DFT results

| Compound | Space group | System | Theory | Result | experimental value |
|---|---|---|---|---|---|
| LaMo$_{3}$O$_{6}$ | P$\bar{1}$ | temperature: 900, bands: hse06, carriers: electrons, doping: 19 | AMSET without the carriers' screening of phonons (r2SCAN's bands fitted to HSE06's, with spin-orbit coupling) | S (AMSET, n$_{e}$ = 10¹⁹ cm⁻³, T = 900 K) -536 uV/K; peak n-type thermoelectric power factor S²σ at 900 K from AMSET 4.7 μW/(cm K²); maximum n-type power factor along the best axis at 900 K (AMSET) 11.7 μW/(cm K²); n-type power factor anisotropy at 900 K (AMSET, best-axis peak over worst-axis value at the same doping) 9.7; peak n-type ZT at 900 K with an assumed lattice thermal conductivity 0.35 | - |
| ThSn$_{4}$ | P4/mmm | - | DFT-r2SCAN | mass per unit volume 8.52 g cm⁻³; energy above the lowest-energy combination of other phases 58 meV/atom; cohesive energy per atom 4.09 eV/atom; density of states at the Fermi level 0.64 per eV per atom | - |
| Cd$_{2}$GaF$_{7}$ | Pnma | start: r²SCAN, carriers: electrons | G0W0@r2SCAN | G0W0 electron effective mass along the lightest direction 0.42 mₑ; m$_{e}$* (G0W0, heaviest direction) 0.43 mₑ; assured conduction-band density of states effective mass in the G0W0 approximation 0.42 mₑ; electron complexity factor (G0W0) 1; assured electron complexity factor (G0W0) 1 | - |
| Tc$_{2}$OsC | P$\bar{6}$m2 | - | DFT-r2SCAN | shear elastic modulus 237 GPa; Young modulus 589 GPa | - |
| BeGaNS | P3m1 | temperature: 300, grain: 20, mass of: N, mass: 31.0 | Boltzmann equation in r2SCAN, with N's mass set to 31 | average lattice thermal conductivity at 300 K for a grain size of 20 nm (BTE, r2SCAN, atomic mass of one element modified) 11.06 W/m·K | - |
| RbBaYWO$_{6}$ | P4$_{2}$/mmc | - | r2SCAN's bands fitted to HSE06's (with spin-orbit coupling) | band gap used in the calculation (HSE06 with spin-orbit coupling) 3.88 eV | - |
| WAs$_{2}$ | C2/m | ISPIN = 1 | DFT-HSE06 | mass per unit volume 11.07 g cm⁻³ | - |
| MnCr$_{2}$O$_{6}$ | P4$_{2}$/mnm | - | DFT-r2SCAN | max. atomic moment 2.57 μ_B; saturation magnetisation μ_0M_s 0.97 T; absolute value of the spin polarization at E$_{F}$ 100 %; ferromagnetic stabilization energy relative to the lowest competing magnetic order 14 meV per magnetic atom | - |
| ThTc$_{2}$SiC(001) surface | Cmcm | - | DFT-r2SCAN | surface energy γ 2.2 J m⁻² | - |
| KYTe$_{2}$ | R$\bar{3}$m | - | DFT-HSE06 | HSE06 Fermi surface complexity factor for electrons 4.6; HSE06 conduction-band effective mass in the light-mass direction 0.43 mₑ; HSE06 conduction-band effective mass in the heavy-mass direction 0.77 mₑ; smallest HSE06 direct gap between the first and second conduction bands near the band edge 1.88 eV; assured HSE06 conduction-band complexity factor 4.6; assured DOS mass m$_{d}$* for electrons from HSE06 1.39 mₑ | - |
| ordered K$_{0.25}$Li$_{0.75}$LuSiO$_{4}$ | P1 | - | r2SCANh, of the electrons alone, at long wavelengths | n 1.708; optical birefringence 0.036 | - |
| As$_{2}$Se$_{3}$ | P2$_{1}$ | carriers: holes, per-atom: 0.1 | DFT-r2SCAN | superconducting T$_{c}$ at 0.1 holes/atom (r2SCAN) 7.3 K; superconducting critical temperature T$_{c}$ at a hole doping of 0.1 per atom (anisotropic theory, r2SCAN) 7.7 K; EPC constant λ at a p-type doping level of 0.1 holes/atom (r2SCAN) 1.33; logarithmic average phonon frequency ω$_{log}$ at 0.1 holes per atom in r2SCAN 5.9 meV | - |
| NiS | P2$_{1}$3 | - | r2SCAN, at 300 K with vibrations | mean atomic volume at T = 300 K (r²SCAN, lattice vibrations included) 15.41 Å3/atom | NiS (R3m): volume = 13.96 Å³/atom (diffraction) |
| Na$_{2}$SnS$_{3}$ | C2/m | - | DFT-HSE06 | computed smallest direct band-gap energy E$_{g}$,dir 2.77 eV | - |
| Pb$_{6}$Bi$_{4}$SnTe$_{11}$Se$_{2}$ | P$\bar{1}$ | - | DFT-r2SCAN | shear elastic modulus 19 GPa; Young modulus 47 GPa | - |
| Be$_{3}$AlPSe$_{3}$(100) surface | Pmn2$_{1}$ | - | DFT-r2SCAN | surface energy γ 0.7 J m⁻² | - |
| Y$_{3}$TaO$_{7}$ | C222$_{1}$ | - | DFT-HSE06 | largest principal value of the lattice thermal conductivity tensor at 300 K (HSE06, phonon BTE) 3.60 W/m·K | - |
| Be$_{6}$PN$_{3}$ | Ia$\bar{3}$ | - | DD-RSH-CAM | computed DD-RSH-CAM minimum direct gap minus fundamental gap 0.00 eV | - |
| FeCo3Ga4 | P4/mmm | - | DFT-r2SCAN | shear elastic modulus 85 GPa; Young modulus 216 GPa | - |
| Zr$_{2}$Mo | P$\bar{3}$m1 | - | r2SCAN+D4 | shear elastic modulus 28 GPa; Young modulus 78 GPa | - |
| Mg$_{2}$InGa$_{4}$ | Imm2 | - | DFT-r2SCAN | incompressibility 57 GPa | - |
| BaZnSiS$_{4}$ | Ama2 | - | DFT-r2SCAN | ion-clamped dielectric constant 4.52 | - |
| PtSe2 | R-3m | - | r2SCAN+D4 | enthalpy of formation -0.4 eV/atom | - |
| BeCl$_{2}$ | P4$_{2}$/nmc | - | DFT-HSE06 | computed energy gap 6.6 eV | - |